| Formula | lab value | Method | Spin magnetic moment of Cr [μ_B] |
|---|---|---|---|
| delafossite PdCrO2 | ordered moment = 2.2 μB (for Cr, at 2 K, by neutron diffraction, on a single crystal) | DFT-r2SCAN | 2.33 |